Q: What does DFT-PBE give for a Zn substitutional on In in ordered Sc₀.₆In₀.₄N (C2/m) (1/6 substitution)?
A: The lattice constant a is 10.66 Å, the b-axis lattice constant is 3.256 Å, the lattice constant c is 7.939 Å, the mean dopant-site bond length (CN = 6) is 2.328 Å and the volumetric strain based on volume per atom is -1.139 %.

Task: estimate the DFT-PBEsol result for an Ag substitutional on Ca in SrCaAsI (Pmm2) (ε_biaxial = +1%, strain plane (001) in the ordered-cell basis, Ag doping level 25%).
Answer: lattice constant a 4.880 Å, b-axis lattice constant 4.957 Å, lattice constant c 7.088 Å, mean dopant-site bond length (CN = 2) 2.450 Å and volumetric strain based on volume per atom -1.178 %

Q: What does DFT-PBEsol give for Ga substituting for Si (site 2 of 5) in Si5C3Ge2 (Cm) (1 in 15)?
A: The lattice constant a is 5.709 Å, the b-axis lattice constant is 3.296 Å, the lattice constant c is 14.81 Å, the mean dopant-site bond length (CN = 3) is 2.086 Å and the volumetric strain based on volume per atom is 1.518 %.

Q: What does DFT-r2SCAN give for BaPb₃ (R3̄m)?
A: The lattice constant a is 7.393 Å, the lattice constant c is 26.10 Å, the volumetric mass density is 9.180 g/cm3, the mean distance to the closest neighbouring atom is 3.380 Å and the average distance from Pb to its 12 nearest neighbors is 3.636 Å.
Experimentally, BaPb3 (R-3m) has a = 7.291, c = 25.644 Å (diffraction) and a density of 9.62 g/cm³ (Mg3In type, single crystal, X-ray density, single-crystal X-ray diffraction).

Q: What does DFT-PBEsol give for a Ga substitutional on C in CaCdC₂O₆ (R3̄) (1/8 substitution)?
A: The lattice constant a is 5.056 Å, the lattice constant c is 16.52 Å, the mean dopant-site bond length (CN = 3) is 1.760 Å and the volumetric strain based on volume per atom is 3.018 %.

Task: estimate the rev-vdW-DF2 result for a Hf substitutional on Sc in ScGe₂SbTe₅ (P3m1) (1/4 substitution).
Answer: lattice constant a 4.198 Å, lattice constant c 17.19 Å, mean dopant-site bond length (CN = 6) 2.919 Å and volumetric strain based on volume per atom -0.035 %

Q: What does DFT-r2SCAN give for a N substitutional on O (site 2 of 3) in β-Li₃PO₄ (Pmn2₁) (1/16 substitution)?
A: The lattice constant a is 6.051 Å, the b-axis lattice constant is 5.265 Å, the lattice constant c is 4.838 Å, the mean dopant–nearest-neighbour distance is 1.622 Å and the volumetric strain based on volume per atom is 1.202 %.

Q: What does DFT-PBEsol give for GaP (I4̄m2) (biaxially strained by +1.5% in the (001) plane)?
A: The lattice constant a is 3.901 Å and the lattice constant c is 5.362 Å.